DFT results

formula; symmetry; system; experiment; functional; calculated minimum direct band gap [eV]
BN; P6̄m2, no. 187; nanosheet, N = 4 layers; BN (hexagonal layered, P63/mmc): smallest direct gap = 6.36 eV (film, 300 K, photocurrent excitation spectroscopy); LDA; 4.277